Computed values

* orthorhombic AsO$_{4}$Ta (Cmmm), input structure in space group P$\bar{1}$: WC computed direct band gap 1.221 eV
* trigonal AlN$_{2}$Sc (P3m1), ε_[11$\bar{2}$0] = +3.6%, uniaxial: DFT-HSE06 computed direct band gap 4.359 eV
* tetragonal HfO$_{6}$Pb$_{2}$Zr (P4/mmm), lattice fixed to that of Pb$_{2}$ZrTiO$_{6}$: B3LYP computed direct band gap 3.995 eV
* Cd3HgTe4 (Cm), +2% biaxial strain in the (100) plane, other dimensions held: DFT-PBEsol (remark: doubtful: the gap is so narrow that the bands may be crossed or inverted) computed direct band gap 0.105 eV [experimental value: Cd0.75Hg0.25Te (alloy, F-43m): optical gap = 1.15 eV (film, electrodeposited as x = 0.72, annealed at 300 C with Hg loss, optical absorption)]
* rhombohedral BaO$_{3}$Ti (R3m): PBEsol0 computed direct band gap 5.185 eV [experimental value: BaO3Ti (tetragonal, P4mm): smallest direct gap = 3.05 eV (single crystal, 298 K, from k^2 extrapolation, optical absorption edge)]
* O$_{2}$Ti-II (Pbcn), ε_[001] = +1.6%, uniaxial: DFT-HSE06 computed direct band gap 3.975 eV [experimental value: unstrained O2Ti (anatase, I41/amd): smallest direct gap = 3.98 eV (experiment quoted from earlier work)]
* monoclinic N$_{2}$OSiZr (Cc), lattice fixed to that of GeSiN$_{2}$O: HSE06+D3(BJ)-ATM computed direct band gap 4.549 eV
* tetragonal BiGa$_{4}$P$_{3}$ (P$\bar{4}$m2): LAK computed direct band gap 0.419 eV
* In3AlPAs3 (R3m), +1.5% biaxial strain in the (0001) plane: r²SCAN+D4 computed direct band gap 0.870 eV
* trigonal SeTeZn$_{2}$ (P3m1), ε_[0001] = -1.2%, uniaxial: DFT-r2SCAN computed direct band gap 1.063 eV [experimental value: unstrained ZnSe0.5Te0.5 (alloy, F-43m): band gap = 2.3 eV]
* Al2AsSb (P3m1), -1% biaxial strain in the (0001) plane: DFT-PBEsol computed direct band gap 0.334 eV
* tetragonal HfO$_{4}$Zr (P$\bar{4}$m2): GW (G0W0@PBE) computed direct band gap 5.923 eV